Formula; Symmetry; Case; Functional; Remark; Calculated bandgap [eV]; experiment
tetragonal Ag2GeSiSr; I4mm; -; hybrid DFT (HSE06); -; 0.00; -
Zn3Sc2O6; R3m; -; RS-DDH; -; 4.41; -
tetragonal intermetallic Ta8Al; I4/mmm; (001) in-plane biaxial strain of +1%, no out-of-plane cell relaxation; DFT (r2SCAN); -; 0.00; -
wolframite-type scandium niobate; -; -; DD-PBE0; -; 5.24; band gap = 4.8 eV (monoclinic wolframite-type, powder, UV-vis diffuse reflectance)
AgC2N3; Pnma; +2% biaxial strain in the (001) plane; hybrid DFT (HSE06); -; 4.98; -
trigonal lithium cadmium bismuth fluoride LiCdBiF6; P3; -; DSH; -; 8.07; -
tetragonal Al5AsSb4; I-4m2; -; r2SCAN0; -; 2.37; -
β′-MoO3; P21/c; +2% biaxial strain in the (001) plane; DD-r2SCANH; -; 2.83; unstrained MoO3 (α, orthorhombic, Pnma): optical gap = 3.1 eV (powder, 298 K, approximate, UV-Vis diffuse reflectance)
RhPt2Sn2; P-3m1; -; DFT (r2SCAN); -; 0.00; -
corundum-type vanadium sesquioxide; R-3c; +0.8% uniaxial strain parallel to [0001]; hybrid DFT (HSE06); doubtful; 1.09; unstrained V2O3 (monoclinic, antiferromagnetic insulator, C2/c): band gap = 0.75 eV (single crystal, optical conductivity)
trigonal S3SeTe4Zn8; P3m1; -; DFT (r2SCAN); -; 0.80; -
monoclinic BiSeTe; C2/m; -; DFT (r2SCAN); -; 0.41; -
NbTiS4; P-1; -; DFT (r2SCAN); -; 0.00; -
hexagonal OS3Zn4; P6_3mc; -; hybrid DFT (HSE06); -; 2.65; -
alpha-gallium oxide; -; +1.5% uniaxial strain parallel to [1-100]; mBEEF; -; 3.28; unstrained Ga2O3 (α, corundum, R-3c): band gap = 5.1 eV
Au4CuIn; P3m1; -; DFT (r2SCAN); -; 0.00; -